First-principles data

Formula, Space group, Method, Result, observed
ordered Hg0.5Zn0.5Te, R3m, Stillinger-Weber (force field), mean atomic volume 30.9 A^3/atom, -
fcc Ir, Fm-3m, PBE, elastic stiffness coefficient c44 252.3 GPa; Poisson's ratio from the Hill-averaged bulk and shear moduli 0.241; longitudinal wave velocity of the polycrystalline aggregate 5.412 km/s; aggregate shear-wave velocity VS 3.160 km/s; Debye temperature derived from elastic moduli 427.8 K, "C44 = 256 GPa (fcc, 298 K), Poisson's ratio = 0.26, longitudinal speed of sound = 5.38 km/s (298 K), transverse speed of sound = 3.042 km/s (polycrystal, 293 K), Debye temperature = 420 K (calorimetric, limit T to 0 K)"
TiO2-II, Pbcn, PBEsol, mean atomic volume 10.2 A^3/atom, TiO2 (P42/mnm): volume = 10.38 Å³/atom (diffraction)
Na2Ni2CS, P4mm, LDA, DOS within ~0.2 eV of EF 0.447 states/eV per atom, -